DFT results

Task: estimate the r²SCAN+U result for Fe2BrF5 [Imm2].
Answer: largest atomic moment 4.01 μB, magnetisation 0.00 T and lead of parallel spins over the best other order -134 meV per magnetic atom

Task: estimate the r2SCAN result for Na4UO5 [I4/m].
Answer: net magnetic moment 0.00 μB/atom

Task: estimate the PBE result for GeS2 (germanium disulfide) [C2/m].
Answer: net magnetic moment 0.00 μB/atom

Q: What does PBE give for IrSiSb [P213]?
A: The density is 9.38 g/cm³, the energy above competing phases is 195 meV/atom, the cohesive energy is 5.17 eV/atom and the states at Fermi level is 0.13 per eV per atom.

Task: estimate the r²SCAN+U result for Cr3Ir4O14 [Pnnm] (remark: the magnetic order is undecided).
Answer: net magnetic moment 0.00 μB/atom

Q: What does r2SCAN give for GdPd6Pb [Fm-3m]?
A: The density is 12.17 g/cm³, the energy above competing phases is 19 meV/atom, the cohesive energy is 4.50 eV/atom and the states at Fermi level is 0.18 per eV per atom.

Task: estimate the HSE06 result for NaF [P63/mmc].
Answer: net magnetic moment 0.00 μB/atom

Q: What does r²SCAN+rVV10 give for Y2CI2 [P-3m1]?
A: The density is 5.46 g/cm³, the energy above competing phases is -7 meV/atom and the cohesive energy is 5.07 eV/atom.

Task: estimate the PBE result for Ta5Pd4Si4 [I4/m].
Answer: volume 15.6 Å³/atom

Task: estimate the r2SCAN result for RbLuS2 [P63/mmc].
Answer: bulk modulus 49 GPa

Task: estimate the HSEsol result for Cs2MgAs2 [Cmcm].
Answer: calculated band gap 0.86 eV

Task: estimate the r²SCAN+U result for corundum-type cobalt(III) oxide.
Answer: formation energy -1.18 eV/atom

Q: What does r2SCAN give for Rb2LiRhI6 [Fm-3m]?
A: The density is 4.68 g/cm³ and the cohesive energy is 2.64 eV/atom.

Task: estimate the r2SCAN result for NaMnF4 [P21/c].
Answer: net magnetic moment 0.00 μB/atom

Task: estimate the r²SCAN+rVV10 result for Hg3Cd6S8 [C2].
Answer: calculated band gap 1.18 eV

Q: What does PBE give for SnS8 [I-4]?
A: The net magnetic moment is 0.00 μB/atom.

Q: What does r2SCAN give for FeMoF6 [R-3]?
A: The volume is 13.3 Å³/atom.

Task: estimate the r2SCAN result for Mn4BeAl3 [P4/mmm].
Answer: volume 13.1 Å³/atom

Q: What does PBE give for AlSbO3 [P-31m]?
A: The volume is 19.4 Å³/atom.

Q: What does PBE give for CeCo2Ge2 [I4/mmm]?
A: The shear modulus is 53 GPa and the Young's modulus is 138 GPa.

Q: What does PBE give for LaPtP [P63/mmc]?
A: The density is 9.45 g/cm³, the energy above competing phases is -107 meV/atom, the cohesive energy is 5.82 eV/atom and the states at Fermi level is 0.32 per eV per atom.

Task: estimate the r²SCAN+rVV10 result for Cs2Ac3SbTe4 [R-3m].
Answer: net magnetic moment 0.00 μB/atom

Q: What does r2SCAN give for TiCrC2 [P63/mmc]?
A: The bulk modulus is 289 GPa.

Q: What does LAK give for SrCa5P4 [P2/m]?
A: The formation energy is -1.29 eV/atom.

Q: What does r²SCAN+U+rVV10 give for Cr2TaO6 [Pbcn]?
A: The largest atomic moment is 2.37 μB, the magnetisation is 0.63 T, the size of the spin polarisation at Fermi level is 100 % and the lead of parallel spins over the best other order is 10 meV per magnetic atom.

Task: estimate the r2SCAN result for Sc3NiCuSi [P21/m].
Answer: formation energy -0.54 eV/atom

Q: What does r2SCAN give for Li2TiSe3 [C2/m]?
A: The formation energy is -1.36 eV/atom.

Task: estimate the r²SCAN+rVV10 result for Li2CO3 (lithium carbonate) [C2].
Answer: volume 9.5 Å³/atom
Measurements on Li2CO3 (C2/c) find a volume of 9.74 Å³/atom (diffraction).

Task: estimate the r²SCAN+rVV10 result for UNBr (uranium nitride bromide) [Cmme] (remark: the magnetic order is undecided).
Answer: net magnetic moment 0.67 μB/atom

Task: estimate the PBE result for CsCrBr3 [C2/c].
Answer: calculated band gap 0.57 eV

Task: estimate the r²SCAN+rVV10 result for Mg3Br4Cl2 [C2/c].
Answer: density 3.40 g/cm³, energy above competing phases 5 meV/atom and cohesive energy 3.42 eV/atom

Q: What does r²SCAN+rVV10 give for AgBi2AuSe4 [C2/c]?
A: The density is 8.37 g/cm³, the energy above competing phases is 39 meV/atom and the cohesive energy is 3.14 eV/atom.